Computed values

Crystal; Symmetry; Case; lab value; Functional; Remark; Result
Y3InS3Se3; R3m; -; -; PBE+D3(BJ); -; "volumetric mass density 4.652 g/cm^3; mean distance to the closest neighbouring atom 2.709 Å; unit-cell parameter a 4.007 Å; c-axis lattice parameter 55.05 Å; mean bond length between the Y site and its 6 nearest neighbours 2.803 Å"
Sr₂CaF₆ (strontium calcium fluoride); Immm, #71; at p = 5 GPa; -; SevenNet-l3i5 (machine-learned potential); -; atomic volume 14.9 Å^3/atom
NbMo₂ReS₈ (niobium molybdenum rhenium sulfide); Imm2, #44; (010) in-plane biaxial strain of +0.75%; -; PBE+D3(BJ); -; "unit-cell parameter a 3.184 Å; length of lattice vector b 24.12 Å; c-axis lattice parameter 5.517 Å; volumetric mass density 5.702 g/cm^3; mean distance to the closest neighbouring atom 2.404 Å; shortest S–neighbor distance in the first coordination shell 2.391 Å"
AlBN₂; P3m1, #156; (0001) in-plane biaxial strain of -1.2%; -; DFT (LDA); -; calculated smallest direct gap 5.421 eV
barium zinc oxysulfide (BaZnOS); Cmcm, #63; under uniaxial strain of -2% in the [100] direction; -; DFT-r2SCAN; -; "largest S–ligand distance in the first coordination shell 2.307 Å; avg. transverse strain εT 0.592 %"
Nb₇Co₆ μ phase; -; -; -; DFT-PBEsol; -; "unit-cell parameter a 4.912 Å; c-axis lattice parameter 25.74 Å; volumetric mass density 9.297 g/cm^3; mean distance to the closest neighbouring atom 2.514 Å; shortest Nb–neighbor distance in the first coordination shell 2.487 Å; largest Nb–ligand distance in the first coordination shell 3.120 Å"
LuInGa₂O₆ (lutetium indium gallium oxide); P-3m1, #164; lattice fixed to that of ScInGa₂O₆; -; PBE0; -; calculated band-gap energy 4.59 eV
FeNi₃B₂ (iron nickel boride); Fmm2, #42; -; -; SevenNet-l3i5 (machine-learned potential); -; atomic volume 8.7 Å^3/atom
hcp titanium; -; -; plasma energy = 2.52 eV (Drude fit by eye to infrared optical constants); DFT-PBEsol; -; "density of states within about 0.2 eV of the Fermi energy 1.070 states/eV per atom; average band velocity magnitude at EF 2.738 10⁵ m/s; intraband plasma frequency ωp (isotropic average) 3.954 eV; unscreened plasma energy in the basal plane 3.913 eV; unscreened plasma frequency along c 4.037 eV; product of resistivity and electron mean free path, averaged over directions 11.32 10⁻¹⁶ Ω m²"
Ti-Ta-Hf-Al compound TiTaHfAl₉; Fmm2, #42; -; -; revTPSS; -; atomic volume 16.0 Å^3/atom
Cu₂GeO₂; C2/c, #15; -; -; DFT-PBEsol; -; atomic volume 12.3 Å^3/atom
Nb-W-Mo compound Nb₃W₂Mo; P3m1, #156; under uniaxial strain of -1.6% in the [11-20] direction; -; DFT-PBE; -; avg. transverse strain εT 0.586 %
HfSnTi₂O₈ (hafnium tin titanium oxide); P2, #3; -; -; PET-OMat-S (machine-learned potential); without LO-TO splitting; top zone-centre optical mode 776 1/cm
Mn-Pt-Pd-Ni compound MnPtPdNi; Pmmm, #47; -; -; DFT (LDA); -; magnetization M 1.13 μB per atom
germanium selenide (GeSe); -; nanosheet; -; DFT-PBE; -; "unit-cell parameter a 3.975 Å; length of lattice vector b 4.281 Å; mean distance to the closest neighbouring atom 2.541 Å; thickness t measured between outermost atomic centres 2.600 Å; shortest Se–neighbor distance in the first coordination shell 2.541 Å; largest Se–ligand distance in the first coordination shell 2.662 Å"
Li-Cu-Al compound LiCuAl₂; Fm-3m, #225; lattice fixed to that of LiPdAl₂; -; DFT-r2SCAN; without LO-TO splitting; top zone-centre optical mode 422 1/cm
TiNbWN₃ (titanium niobium tungsten nitride); Pm, #6; -; -; DFT-r2SCAN; -; density of states within about 0.4 eV of the Fermi energy 0.208 states/eV per atom
Sc₂InAlN₄ (scandium indium aluminum nitride); I-4m2, #119; -; -; PET-MAD-S 1.6 (machine-learned potential); -; atomic volume 11.0 Å^3/atom
HfGeSi₂O₈; Pmmm, #47; -; -; DFT-r2SCAN; -; orientationally averaged effective hole mass (harmonic average) 1.692 m_0
YScAl2O6; P-3m1; -; -; DFT-PBE; -; "unit-cell parameter a 3.359 Å; c-axis lattice parameter 11.56 Å; volumetric mass density 4.170 g/cm^3; mean distance to the closest neighbouring atom 1.937 Å; shortest Al–neighbor distance in the first coordination shell 1.845 Å; largest Al–ligand distance in the first coordination shell 1.939 Å"
Sr2ZrPbO6; Fm-3m; -; -; DFT-PBEsol; doubtful; orientationally averaged effective hole mass (harmonic average) 1.180 m_0
Sr₂CoB₆O₁₂; R-3, #148; -; -; PBE+U; -; formation enthalpy -2.86 eV atom⁻¹
Eu-Au-Pb compound EuAu₄Pb₆; I-42m, #121; -; -; PBE+U; -; atomic volume 29.8 Å^3/atom
Si₃GeSn₂; Cm, #8; -; -; RPBE; -; density of states within about 0.2 eV of the Fermi energy 0.076 states/eV per atom